DFT results

HSE06 gives AgAu₂Pb in Cmc2₁ (remark: doubtful) a density of states within about 0.2 eV of the Fermi level of 0.262 states/eV per atom.

r²SCAN+D3(BJ) gives C₂₂H₈NiO₆S₁₂ in P2₁/c a volume of 14.0 Å³/atom. In experiments on it, the volume is 14.38 Å³/atom (290 K, diffraction).

LDA gives MnGa₄ in Im-3m (+4.5% shear, axes [110] and [001]) (remark: not the ground state) a magnetic moment of 0.08 μB/atom.

r2SCAN gives La₅Ag₄Sn in P4/mmm (+1.12% shear, axes [110] and [001]) a mean distance to the nearest neighbour of 3.293 Å, a shortest distance from Sn to its first shell of neighbours of 3.365 Å and a longest distance from Sn to its first shell of neighbours of 4.039 Å.

RPA@r²SCAN predicts that CaO2 in Fm-3m (remark: doubtful: a missing or small moment may come from starting with too little spin, or none) has a formation energy of -1.52 eV/atom. Experimentally, CaO2 (I4/mmm) has a formation enthalpy of -157.5 kcal/mol.

SevenNet-l3i5 (machine-learned potential) predicts that BaSrCo₄P₈ in P4/mmm (+3% (001) biaxial strain) has a volume of 17.6 Å³/atom.

r2SCAN predicts that Sc₅Co₄Ge in P4/mmm (keeping the Sc₅Co₄Sn lattice) (remark: doubtful: it relaxed to a cell whose proportions differ from the given one's by over 8%) has a computed band gap of 0.00 eV.

r2SCAN gives SrCaAu₂Si₂ in P-3m1 a density of 6.849 g/cm³, a mean distance to the nearest neighbour of 2.733 Å, a lattice constant a of 4.230 Å, a lattice constant c of 9.041 Å and a mean distance from the Si site to its 3 nearest neighbours of 2.442 Å.

PBEsol+DMFT gives ScMnNi₄ in F-43m a largest lasting moment of a d shell in the paramagnet of 3.789 μB and a largest instantaneous moment of a d shell of 3.895 μB.

PBEsol0 gives Cu₃VSe₂Te₂ in I-4m2 a computed band gap of 1.98 eV.

evGW0@r²SCAN predicts that Y₆ScInN₈ in P2/m (+0.8% uniaxial deformation along [100]) has a computed band gap of 1.09 eV.

GW (G0W0 from r²SCAN) gives SrAg₂SnS₃Se in P2₁ a computed band gap of 1.11 eV.

AM05 gives Pu₄As₃P in Pm-3m (+0.5% (001) biaxial strain) a magnetic moment of 2.49 μB/atom.

GW (G0W0 from HSE06) predicts that PtSeO₄ in Cmcm (at a pressure of 2.5 GPa) has a computed smallest direct gap of 1.921 eV.

PET-OMAD-S+D3(BJ) (machine-learned potential) gives XeF₄ in I4/m (remark: without LO-TO splitting) a highest zone-center phonon of 520 cm-1.

r2SCAN gives Cd₃Al₂O₆ in R3m a shear modulus (Hill average) of 17.00 GPa, a Young's modulus (Hill average) of 49.10 GPa, an elastic constant C11 of 163.0 GPa, an elastic constant C12 of 128.4 GPa and an elastic constant C13 of 112.7 GPa.

r²SCANh predicts that NiGaF₅ in Immm (keeping the ZnGaF₅ lattice) has a magnetic moment of 0.29 μB/atom.

r²SCAN+rVV10 gives C₂H₆N₄S₂ in P2₁/c a formation energy of -0.04 eV/atom.

MS1 predicts that HfPt₂Se₃Te₃ in Cm (remark: doubtful: the gap is so narrow that the bands may be inverted) has a hole mass (harmonic mean over directions) of 0.624 m_e.

PBEsol predicts that SnMg₅Se₄Te₂ in P3m1 has a volume of 30.1 Å³/atom.

PBEsol gives La2YBiO4Te2 in Amm2 a computed band gap of 1.07 eV.

DSH gives AlBN₂ in R3m a computed band gap of 5.19 eV.

PBEsol gives HfZr₇C₄N in R3m a volume of 15.3 Å³/atom.

HSE06 predicts that BaTeBr in Immm has a computed band gap of 1.14 eV.

SCAN+rVV10 predicts that TiRuFeAl in F-43m has a formation energy of -0.66 eV/atom.

PBEsol predicts that Pd₇Cd in Fm-3m (+1.2% (110) biaxial strain) has a computed band gap of 0.00 eV.

HSE06 gives InO in P4₁2₁2 a computed band gap of 3.51 eV.

r²SCAN+D3(BJ) predicts that C₇H₄F₂Se in P2₁/m has a volume of 13.5 Å³/atom.

EAM (force field) gives Ni₇Cu₂ in P-62m a shear modulus (Hill average) of 50.12 GPa, a Young's modulus (Hill average) of 133.0 GPa, an elastic constant C11 of 203.1 GPa, an elastic constant C12 of 91.77 GPa, an elastic constant C13 of 67.64 GPa and an elastic constant C33 of 295.2 GPa.

r2SCAN predicts that Li₄Cl₂IBr in I-4 has a formation energy of -1.87 eV/atom.

PET-MAD-S 1.6 (machine-learned potential) gives Sc₅GeTe₄ in I4/m a shear modulus (Hill average) of 34.59 GPa, a Young's modulus (Hill average) of 87.71 GPa, an elastic constant C11 of 120.0 GPa, an elastic constant C12 of 37.65 GPa, an elastic constant C13 of 24.57 GPa and an elastic constant C33 of 154.9 GPa.

HSE06+D3 predicts that C₁₂H₁₂As₂S₂ in P-1 (at a pressure of 3 GPa) has a computed band gap of 2.10 eV.